DFT results

With PBE, we obtain for Be4SiGe3As4P4 (Cm) a mean atomic volume of 19 Å³/atom.
Calculations on BiSbSTe2 (R3m) with PBE+D3(BJ) yield a mean atomic volume of 29 Å³/atom.
Calculations on RuMoSr2O6 (I4/m) with MACE-MPA-0 (machine-learned potential) yield a mean atomic volume of 13 Å³/atom.
With optB88-vdW, we obtain for Ta2TiGe2Si4 (C222) a mean atomic volume of 15 Å³/atom.
Calculations on ZnMgSe2 (P6_3mc) with CHGNet 0.3.0 (machine-learned potential) yield a mean atomic volume of 25 Å³/atom.
With PBE, we obtain for WTaO4 (Cmmm) a mean atomic volume of 12 Å³/atom.
Calculations on lautite (CuAsS) with revPBE+D3(BJ) yield a mean atomic volume of 19 Å³/atom. Experimentally, it has a volume of 19.35 Å³/atom (298 K, diffraction).
Calculations on thallium arsenic selenide (R3m) with PET-MAD-S 1.6 (machine-learned potential) yield a mean atomic volume of 30 Å³/atom. In experiments on it, the volume is 28.50 Å³/atom (diffraction).